DFT results

## Rb4HgP2 in R-3m, #166
PBEsol+D3(BJ) results
remark: without LO-TO splitting
highest zone-center phonon frequency: 356 cm-1

## LuAgO in P4/nmm, #129
DFT-HSE06 results
remark: without LO-TO splitting
highest zone-center phonon frequency: 564 cm-1

## Ca2CdTeO6 in R3, #146
DFT-PBEsol results
remark: without LO-TO splitting
highest zone-center phonon frequency: 674 cm-1

## Ni2Cu2Sn in I4mm, #107
MACE-MPA-0 (machine-learned potential) results
remark: without LO-TO splitting
highest zone-center phonon frequency: 210 cm-1

## Nb2AsP in Pc, #7, sheared by +1.8% between the [100] and [010] axes
DFT-PBEsol results
remark: without LO-TO splitting
highest zone-center phonon frequency: 374 cm-1

## Pb4Se2STe in Cm, #8, [001] axis strained by +2%, remaining dimensions unchanged
DFT-PBEsol results
remark: without LO-TO splitting
highest zone-center phonon frequency: 170 cm-1

## CaZrTiPt2 in I-4m2, #119
DFT-HSE06 results
remark: without LO-TO splitting
highest zone-center phonon frequency: 269 cm-1

## AgHg2GaS4 in I-42m, #121
HISS+SOC results
remark: without LO-TO splitting
highest zone-center phonon frequency: 353 cm-1

## MnCo2Ga3 in P4/mmm, #123, under biaxial strain of -2.4% in the (110) plane
PET-OMat-S (machine-learned potential) results
remark: without LO-TO splitting
highest zone-center phonon frequency: 265 cm-1

## SrZnAsI in R-3m, #166
r2SCAN+D3(BJ) results
remark: without LO-TO splitting
highest zone-center phonon frequency: 209 cm-1

## Sc4NbTe4 in C2/m, #12, keeping the Sc4SbTe4 lattice
DFT-PBEsol results
remark: without LO-TO splitting
highest zone-center phonon frequency: 253 cm-1

## Hg2Zn2SeTe3 in P-4m2, #115
BEEF-vdW results
remark: without LO-TO splitting
highest zone-center phonon frequency: 174 cm-1

## HgCd4Se4Te in Imm2, on the lattice of HgZn4Se4Te
DFT-HSE06 results
remark: without LO-TO splitting
highest zone-center phonon frequency: 242 cm-1

## Li2MgGeTe4 in I-4, #82, under biaxial strain of -1% in the (001) plane
DFT-PBEsol results
remark: without LO-TO splitting
highest zone-center phonon frequency: 342 cm-1

## Cd2Mn3SSe4 in R3m, #160, keeping the Cd2Zn3SSe4 lattice
MACE-MPA-0 (machine-learned potential) results
remark: without LO-TO splitting
highest zone-center phonon frequency: 293 cm-1

## HfMoB2 in Amm2, #38
DFT-PBEsol results
remark: without LO-TO splitting
highest zone-center phonon frequency: 640 cm-1

## W2Mo2S7Se in P3m1, #156, under biaxial strain of +1.5% in the (0001) plane
GFN1-xTB (tight binding) results
remark: doubtful: it relaxed to a cell whose proportions differ from the given one's by over 8%; without LO-TO splitting
highest zone-center phonon frequency: 434 cm-1

## SiO2 in P6_322, #182
rev-vdW-DF2 results
remark: without LO-TO splitting
highest zone-center phonon frequency: 1244 cm-1
lab value: SiO2 (rutile (stishovite), P42/mnm): highest zone-centre phonon = 967 cm⁻¹ (Raman scattering)

## rhombohedral Sb in R-3m, +3% biaxial strain in the (10-10) plane, other dimensions held
DFT-PBEsol results
remark: without LO-TO splitting
highest zone-center phonon frequency: 142 cm-1
lab value: unstrained Sb (rhombohedral beta-phase (grey arsenic type), R-3m): highest zone-centre phonon = 149.2 cm⁻¹ (Raman spectroscopy)

## Cu2ZnSnS4 in I-4, #82, uniaxial [001] strain of +3%
WC results
remark: without LO-TO splitting
highest zone-center phonon frequency: 337 cm-1
lab value: unstrained Cu2ZnSnS4 (I-4): highest zone-centre phonon = 352 cm⁻¹ (single crystal, polarised Raman scattering)

## SrZn2AlGe in I4mm, #107
HISS results
remark: without LO-TO splitting
highest zone-center phonon frequency: 329 cm-1

## RaSnF6 in R-3, #148, at 12 GPa
r2SCAN+D3(BJ) results
remark: without LO-TO splitting
highest zone-center phonon frequency: 607 cm-1

## Ca2Co3Au in R-3m, #166, under biaxial strain of -1% in the (10-10) plane
DFT-r2SCAN results
remark: without LO-TO splitting
highest zone-center phonon frequency: 240 cm-1

## CsKCdS2 in P3m1, #156
DFT-PBEsol results
remark: without LO-TO splitting
highest zone-center phonon frequency: 284 cm-1